scandium aluminum oxide (ScAl₃O₆) [R32], R32 atomic arrangement with 38% mixed pairs by rigid-ion Morse (force field) -> V/N 9.2 Å3/atom
MnO₄Si [Cmmm] by PET-OMat-S (machine-learned potential) (remark: not the ground state) -> V/N 8.8 Å3/atom
Ca3NP [Pm-3m] by SevenNet-0 (machine-learned potential) -> V/N 20.9 Å3/atom; vs experiment: volume 21.16 Å³/atom (diffraction)
CrCsP₂Se₇ [C2] by DFT (PBEsol) -> directionally averaged hole effective mass (harmonic mean) 3.741 m_0, largest on-site spin moment 3.281 μB
bcc Fe [Im-3m], +0.75% uniaxial strain along [110] by MEAM (force field) -> ΔE vs. the undeformed cell 0.479 meV atom⁻¹, stress along the uniaxial loading direction (positive for tension) 1.742 GPa
Au₂Ga₂SSe₃ [P3m1] by PBE+D3(BJ) -> V/N 24.2 Å3/atom
manganese telluride (MnTe) [P6₃/mmc], biaxially strained by +3.6% in the (0001) plane by DFT (PBEsol) -> unit-cell parameter a 4.115 Å, lattice constant c 6.010 Å, theoretical density 6.878 g/cm^3, average nearest-neighbour interatomic distance 2.811 Å, min. Mn–1NN distance 2.811 Å, maximum distance from Mn to its first-shell neighbors 3.005 Å; vs experiment: unstrained MnTe (NiAs type, P63/mmc): a = 4.12, c = 6.69 Å; unstrained MnTe (hexagonal, P63/mmc): density 6 g/cm³ (298 K)
tetradymite-type Sb₂SeTe₂ [R3̄m] by rev-vdW-DF2 -> V/N 31.9 Å3/atom; vs experiment: volume 30.32 Å³/atom (302 K, diffraction)
Ge3Si [R3m], -1.2% biaxial strain in the (11-20) plane by Tersoff (force field) (remark: without LO-TO splitting) -> highest phonon wavenumber at q = 0 (without LO–TO splitting) 441 1/cm
Pb₄SSe₃ [P4/mmm], -1.5% strain applied along the [001] axis by DFT (PBE) -> ΔE vs. the undeformed cell 2.697 meV atom⁻¹, stress along the uniaxial loading direction (positive for tension) -1.955 GPa
Al₃B₂InN₆ [P3m1] by DFT (LDA) -> computed E_gap 1.08 eV
tin dioxide (SnO₂) [P3₂21] by RPBE+D3 -> ΔE relative to C2221 -71.92 meV atom⁻¹